{"formula": "argutite (germania)", "experiment": "band gap 4.68 eV (rutile, 10 K, optical absorption)", "xc": "hybrid DFT (HSE06)", "calculated E_g^dir [eV]": 3.429}
{"formula": "beta-TaNO", "sg": "P21/c", "case": "(001)-oriented surface, d_slab = 5.2 Å", "experiment": "bulk TaNO (P21/c): smallest direct gap 2.67 eV (powder, optical)", "xc": "PBE0@PBE", "calculated E_g^dir [eV]": 3.791}
{"formula": "orthorhombic lanthanum scandate", "sg": "Pnma", "experiment": "band gap 6.0 eV (onset of optical conductivity)", "xc": "B3LYP", "calculated E_g^dir [eV]": 6.166}
{"formula": "zincblende SiGe", "sg": "F-43m", "case": "(110)-oriented surface, slab thickness 5.9 Å, H-passivated", "xc": "HSEsol", "calculated E_g^dir [eV]": 2.147}
{"formula": "SrSbSe3", "sg": "R-3", "xc": "HSE06@PBE", "calculated E_g^dir [eV]": 2.281}
{"formula": "barium telluride (BaTe)", "case": "(110)-cut slab, about 10 Å thick, with lead in place of the outermost barium", "xc": "DFT-PBEsol", "calculated E_g^dir [eV]": 0.869}
{"formula": "SnSiO4", "sg": "I41/amd", "xc": "HSE06@PBE", "calculated E_g^dir [eV]": 3.737}
{"formula": "GeSb2Se2Te2", "sg": "R3m", "case": "two-dimensional crystal, N = 2 layers", "xc": "hybrid DFT (HSE06)", "remark": "doubtful: the gap is so narrow that the bands may be crossed or inverted", "calculated E_g^dir [eV]": 0.208}
{"formula": "Sn2TiS3Se3", "sg": "R3", "case": "two-dimensional crystal, thickness 1 layer", "xc": "DFT (LDA)", "remark": "doubtful: the gap is so narrow that the bands may be crossed or inverted", "calculated E_g^dir [eV]": 0.518}
{"formula": "ZnCdO2", "sg": "Cm", "case": "(010)-oriented surface, d_slab = 6.8 Å", "xc": "hybrid DFT (HSE06)", "calculated E_g^dir [eV]": 2.286}
{"formula": "Al2GaAs3", "sg": "I-4m2", "case": "(100)-oriented surface, d_slab = 4.0 Å", "xc": "PBE+D3(BJ)", "calculated E_g^dir [eV]": 1.977}
{"formula": "β-magnesium dichloride", "sg": "P-3m1", "case": "two-dimensional crystal, N = 2 layers", "experiment": "bulk MgCl2 (R-3m): band gap 9.2 eV", "xc": "r2SCAN+D3(BJ)", "calculated E_g^dir [eV]": 6.856}
{"formula": "GaInSe2", "sg": "P3m1", "case": "two-dimensional crystal, N = 2 layers", "xc": "PBE0@PBE", "calculated E_g^dir [eV]": 2.363}
{"formula": "Zn2SeTe", "sg": "R3m", "case": "(11-20) surface, 8.4 Å film", "experiment": "bulk ZnSe0.5Te0.5 (alloy, F-43m): band gap 2.3 eV", "xc": "PBE0@PBE", "calculated E_g^dir [eV]": 3.199}
{"formula": "LiGaAsI", "sg": "R3m", "case": "(11-20) surface, 6.2 Å film", "xc": "HSE06@PBE", "calculated E_g^dir [eV]": 1.610}
{"formula": "CdMgTe2", "sg": "P3m1", "xc": "DFT (LDA)", "calculated E_g^dir [eV]": 1.131}
{"formula": "Al2NP", "sg": "P-4m2", "case": "(100)-oriented surface, d_slab = 8.9 Å", "xc": "DFT (r2SCAN)", "calculated E_g^dir [eV]": 1.599}
{"formula": "cuprite copper(I) oxide", "case": "(111)-oriented surface, d_slab = 9.9 Å", "experiment": "bulk Cu2O (Pn-3m): band gap 2.17 eV (300 K, direct)", "xc": "hybrid DFT (HSE06)", "calculated E_g^dir [eV]": 1.856}
{"formula": "Cd2ZnTe3", "sg": "Cmc21", "case": "(110) surface, 8.8 Å film", "xc": "HSE06@PBE", "calculated E_g^dir [eV]": 2.499}
{"formula": "SnPb2GeS4", "sg": "Pm", "xc": "rev-vdW-DF2", "calculated E_g^dir [eV]": 1.042}
{"formula": "GeSnSSe", "sg": "R3m", "xc": "DFT (LDA)", "calculated E_g^dir [eV]": 0.394}
{"formula": "Al2CS", "sg": "P3m1", "xc": "DFT-PBE", "calculated E_g^dir [eV]": 2.177}
{"formula": "AlGa4As5", "sg": "I-4", "case": "(100)-oriented surface, d_slab = 9.1 Å", "experiment": "Al0.2Ga0.8As (alloy, F-43m): band gap 1.76 eV (film, low temperature, -400 mV bias, photocurrent onset)", "xc": "DFT-PBE", "calculated E_g^dir [eV]": 1.073}
{"formula": "CdBaSbF", "sg": "P4/nmm", "xc": "DFT-PBE", "calculated E_g^dir [eV]": 0.307}
{"formula": "MoWSe4", "sg": "Pm", "experiment": "MoWSe4 (alloy, P63/mmc): smallest direct gap 1.6 eV (80 K, reflectance)", "xc": "DFT (LDA)", "calculated E_g^dir [eV]": 1.216}
{"formula": "Zn4S3Se", "sg": "P3m1", "case": "(11-20)-oriented surface, d_slab = 9.6 Å", "xc": "hybrid DFT (HSE06)", "calculated E_g^dir [eV]": 3.473}
{"formula": "rutile HfO2", "sg": "P42/mnm", "case": "(001) surface, 11.2 Å film", "experiment": "bulk HfO2 (phase not stated): smallest direct gap 5.9 eV", "xc": "HSE06@PBE", "calculated E_g^dir [eV]": 5.140}
{"formula": "SnGePCl", "sg": "Pmn21", "case": "two-dimensional crystal, N = 2 layers", "xc": "rev-vdW-DF2", "calculated E_g^dir [eV]": 1.289}
{"formula": "bismuth telluride chloride (BiTeCl)", "sg": "P63mc", "case": "two-dimensional crystal, N = 2 layers", "experiment": "BiTeCl (P63mc): band gap 0.77 eV (an absorption edge that doping may raise slightly, at 5 K, by infrared transmission, on thin flakes)", "xc": "PBE+D3(BJ)", "calculated E_g^dir [eV]": 1.110}
{"formula": "cubic aluminum nitride", "sg": "F-43m", "case": "(110)-oriented surface, d_slab = 12.4 Å", "experiment": "AlN (F-43m): smallest direct gap 5.93 eV (film, spectroscopic ellipsometry)", "xc": "PBE0@PBE", "calculated E_g^dir [eV]": 4.927}
{"formula": "antifluorite Mg2Ge", "sg": "Fm-3m", "case": "(111) surface, 7.3 Å film", "experiment": "bulk Mg2Ge (Fm-3m): smallest direct gap 1.64 eV", "xc": "SCAN", "calculated E_g^dir [eV]": 1.083}
{"formula": "InRbBr4", "sg": "P21/c", "case": "(010)-oriented surface, d_slab = 10.8 Å", "xc": "HSE06@PBE", "calculated E_g^dir [eV]": 3.741}